Calculated properties

[r²SCAN+D3(BJ)-ATM] GaInAg2Te4 (I-42m), (100) slab, 9.4 Å film: calculated band gap = 0.77 eV [measured: AgGa0.5In0.5Te2 (alloy, I-42d): band gap = 1.14 eV (film, optical absorption)]
[HSE06] NiPt2Fe, (100) slab, about 9 Å thick, with Mn for the outermost Fe: net magnetic moment = 1.37 μB per atom
[WC] InAg2, (101) slab, about 8 Å thick ({610} on the underlying cubic axes): density of states within about 0.2 eV of the Fermi level = 0.379 states/eV per atom
[r²SCAN+rVV10] Hf3ZrS4Se4 (P2/m), neutral Se vacancy (next to 1 Hf and 2 Zr), 24-atom cell (remark: doubtful: the moment doesn't fit the electron count, so bands are partly filled on this k-mesh): net spin moment of the cell = 1.77 μB, largest spin moment on one atom = 0.288 μB
[PBEsol] AgTiZr, (101) slab, about 10 Å thick, with Au for the outermost Ag: work function = 4.04 eV
[r2SCAN] LaMg4Ba3 (P4/mmm), (110) slab, 11.7 Å film: work function = 2.52 eV
[HSE06] Rh3BaGe2 (P6/mmm): density of states within about 0.4 eV of the Fermi level = 0.275 states/eV per atom
[r2SCAN] Zn2HgMg2Se5 (I-4m2), (100) slab, 6.2 Å film: surface energy = 0.44 J/m²
[r²SCAN+rVV10] Al2CuNiCo (P3m1), (11-20) slab, 3.9 Å film: calculated band gap = 0.00 eV
[PBEsol] MoVTa, (100) slab, about 8 Å thick (on the ordered crystal's own axes), with Ti for the outermost V: work function = 3.86 eV
[PBEsol+DMFT] Co2Ir2Ru (P-3m1), (10-10) slab, 4.6 Å film: largest lasting moment of a d shell in the paramagnet = 1.692 μB, largest instantaneous moment of a d shell = 1.897 μB, mass enhancement of the quasiparticles = 3.646
[HISS] ordered Ta0.1Nb0.9 (P4/mmm): calculated band gap = 0.00 eV
[optB86b-vdW] CaIrPtSi2 (P4/nmm), (100) surface, 8.2 Å film: work function = 4.34 eV
[PBEsol] VWZr2C4 (R3m), (11-20) slab, 4.7 Å film: calculated band gap = 0.00 eV
[MACE-MPA-0 (machine-learned potential)] Bi6O8S (R-3): formation energy = -1.26 eV per atom
[HSE06] Au3ScO6 (P-1), Pt_{Au} center (site 1 of 3), 1 in 9 (remark: doubtful): calculated widest gap near the Fermi level = 1.501 eV
[HSE06] ZnTi2N MAX phase, (10-10) slab, 10.3 Å film: calculated band gap = 0.00 eV
[r²SCAN+D3(BJ)-ATM] HfSn2Se6 (P-3m1), neutral Se vacancy (site 1 of 3), 36-atom cell (remark: doubtful: the moment doesn't fit the electron count, so bands are partly filled on this k-mesh): calculated widest gap near the Fermi level = 0.251 eV, calculated gap between filled and empty levels = 0.000 eV
[PBEsol] double perovskite UMgBa2O6, Pb_{Mg} center, 1 in 4: calculated widest gap near the Fermi level = 0.820 eV, calculated gap between filled and empty levels = 0.791 eV
[r2SCAN] CuBaSi (P2_13): formation energy = -0.36 eV per atom
[r2SCAN] NiBa3O4 (R-3c), Se_{Ni} center, 1 in 4: net spin moment of the cell = 6 μB, largest spin moment on one atom = 1.405 μB
[PBEsol] calcium diantimonide (Fddd), Ga_{Sb} center (next to 4 Ca and 8 Sb), 1 in 16: lattice constant a = 6.208 Å, lattice constant b = 6.259 Å, lattice constant c = 33.09 Å, mean distance from the doped site to its 12 nearest neighbours = 3.388 Å, change in volume per atom = -1.190 %
[r²SCAN+D3(BJ)] silicon monotelluride (Cmc2_1), S_{Te} center, 8.33% S: lattice constant a = 3.787 Å, lattice constant b = 14.74 Å, lattice constant c = 4.045 Å, mean distance from the doped site to its 2 nearest neighbours = 2.183 Å, change in volume per atom = -1.487 %
[HSE06] RbCsO2Cl (Cm), (010) slab, 7.3 Å film: calculated band gap = 0.00 eV
[optPBE-vdW] Zn3CuSr (Cmcm), (100) slab, 12.0 Å film: density of states within about 0.2 eV of the Fermi level = 0.634 states/eV per atom
[PBEsol] TlRuOCl4, V_{Tl}^0 center in a sheet, 28-atom cell: work function = 6.65 eV
[HSE06] Pd5La2Ge2 (P4/mmm), V_{Pd}^0 center (14-fold site), 36-atom cell: density of states within about 0.4 eV of the Fermi level = 0.400 states/eV per atom
[HSE06] Ni4Ti4Ge3Si5 (Pm), Mn_{Ni} center (site 1 of 4), 1 in 8: substitution energy = 2.27 eV
[HSE06] Yb5Si3 (P63/mcm): density of states within about 0.4 eV of the Fermi level = 0.907 states/eV per atom
[r2SCAN] SnZr6Mg (P-6m2): density of states within about 0.4 eV of the Fermi level = 0.845 states/eV per atom
[PBEsol] LiLa2MoO6 (P21/c): largest spin moment on one atom = 0.511 μB
[r2SCAN] TlLi2 (Cmcm), In_{Tl} center, 1 in 12: density of states within about 0.4 eV of the Fermi level = 0.277 states/eV per atom